## In₆Te₃SeS₂, 2D form
MACE-MPA-0 (machine-learned potential) results
formation energy: -0.43 eV per atom

## scandium indium aluminum nitride (Sc₃InAl₂N₆) (Cm, No. 8)
DFT (PBEsol) results
formation energy: -1.36 eV per atom

## CaMgSiCO6 (R3)
MACE-MPA-0 (machine-learned potential) results
formation energy: -2.51 eV per atom

## Al₃P₂As (Cm, No. 8)
DFT (PBEsol) results
formation energy: -0.52 eV per atom

## ordered NiGe₀.₅Si₀.₅ (Pmc2₁, No. 26)
DFT (PBE) results
remark: doubtful: it includes the strain energy of another functional's geometry
formation energy: -0.38 eV per atom

## TaNb2Al9 (Immm)
WC results
remark: doubtful: it includes the strain energy of another functional's geometry
formation energy: -0.39 eV per atom

## HfSn₂S₅Se, 2D form
PET-OMat-S (machine-learned potential) results
formation energy: -0.74 eV per atom

## ordered Sb₂Se₀.₅Te₂.₅ (P2/m, No. 10)
PET-OMat-S+D3(BJ) (machine-learned potential) results
formation energy: -0.16 eV per atom

## Ti₄Ni₄Ge₂PtSi (Pm, No. 6)
DFT (PBE) results
formation energy: -0.66 eV per atom

## HfSSe (P21/m), sheet, 1 layer
r2SCAN+D3(BJ) results
formation energy: -1.65 eV per atom

## Pb2SSe (R-3m)
DFT (PBE) results
formation energy: -0.55 eV per atom

## scandium vanadium boride (ScVB₂) (Pmn2₁, No. 31)
DFT (PBEsol) results
formation energy: -0.61 eV per atom

## Rb5Ca2As3 (I4/mmm)
AM05 results
formation energy: -0.63 eV per atom

## TiSbSe2Te2 (Pm), sheet, 1 layer
SevenNet-l3i5 (machine-learned potential) results
remark: doubtful: it includes the strain energy of another functional's geometry
formation energy: -0.52 eV per atom

## ordered W₀.₅Mo₁.₅PtAg (Pm, No. 6)
DFT (PBE) results
remark: doubtful: it includes the strain energy of another functional's geometry
formation energy: 0.22 eV per atom

## In₃Ga₃Se₄Te₂ (Cm, No. 8)
PBE+D3(BJ) results
formation energy: -0.43 eV per atom

## 3C-carborundum (F4̄3m, No. 216)
r2SCAN meta-GGA results
remark: doubtful: it includes the strain energy of another functional's geometry
formation energy: -0.36 eV per atom
expt.: formation enthalpy -65.3 kJ/mol, or -0.338 eV/atom (β, cubic, 298 K)

## intermetallic Ta₃Nb₃Fe₇ (R3m, No. 160)
DFT (PBEsol) results
formation energy: -0.21 eV per atom

## MnFeSeTe (Pmm2), sheet, 1 layer
PBE+D3(BJ) results
formation energy: -0.07 eV per atom

## PdPtSe4 (P21/c)
DFT (PBEsol) results
formation energy: -0.27 eV per atom

## ordered Zr₀.₅Ti₀.₅AlSb (F222, No. 22)
LAK results
remark: doubtful: it includes the strain energy of another functional's geometry
formation energy: -0.29 eV per atom

## cubic strontium difluoride
r2SCAN meta-GGA results
remark: doubtful: it includes the strain energy of another functional's geometry
formation energy: -4.26 eV per atom
expt.: formation enthalpy -1216.3 kJ/mol, or -4.202 eV/atom (298 K)

## cadmium metastannate (R32, No. 155)
PBE+D3(BJ) results
remark: doubtful: it includes the strain energy of another functional's geometry
formation energy: -1.34 eV per atom

## Ti3NbLi4 (Im-3m)
DFT (PBEsol) results
formation energy: 0.57 eV per atom

## LuAsS₄ (I4₁/amd, No. 141)
vdW-DF-C09 results
formation energy: -0.90 eV per atom

## titanium tin sulfide (TiSnS₄) (C2/m, No. 12), 2D form, 1-layer
rev-vdW-DF2 results
remark: doubtful: it includes the strain energy of another functional's geometry
formation energy: -0.84 eV per atom

## intermetallic Li₄Mg (C2/m, No. 12)
r2SCAN meta-GGA results
remark: doubtful: it includes the strain energy of another functional's geometry
formation energy: -0.02 eV per atom

## orthorhombic platinum monosilicide (Pnma, No. 62)
PET-OMAD-S (machine-learned potential) results
formation energy: -0.74 eV per atom
expt.: formation enthalpy -120 kJ/mol (298.15 K)

## ordered GaAlSi₀.₂₅Ge₀.₇₅O₅ (P1, No. 1)
MACE-MPA-0 (machine-learned potential) results
formation energy: -2.41 eV per atom

## CrSi2-type tantalum digermanide
DFT (PBE) results
remark: doubtful: it includes the strain energy of another functional's geometry
formation energy: -0.21 eV per atom

## ordered Ag₂Se₀.₅Te₀.₅ (Pc, No. 7)
r2SCAN meta-GGA results
formation energy: -0.10 eV per atom

## Ge6Si3C (Cm)
DFT-LDA results
formation energy: 0.21 eV per atom